compound  space group  system  observed  method  remark  result
cubic cadmium fluoride  -  +0.75% (001) biaxial strain  unstrained CdF2 (Fm-3m): volume = 13.03 Å³/atom (diffraction)  PET-OMat-S (machine-learned potential)  -  volume per atom 13.9 Å³/atom
TiSiO4  I-4m2  +2.4% uniaxial strain along [110]  -  PET-OMat-S (machine-learned potential)  -  volume per atom 10.4 Å³/atom
scheelite strontium tungstate  I4<sub>1</sub>/a, No. 88  -  -  PBEsol  -  volume per atom 14.5 Å³/atom
wurtzite zinc oxide  P6<sub>3</sub>mc, No. 186  +1.2% (0001) biaxial strain  unstrained ZnO (P63mc): highest zone-centre phonon = 551.7 cm⁻¹ (single crystal, 10 K, inelastic neutron scattering)  PBEsol  without LO-TO splitting  maximum zone-center phonon frequency (no LO-TO splitting) 522 cm-1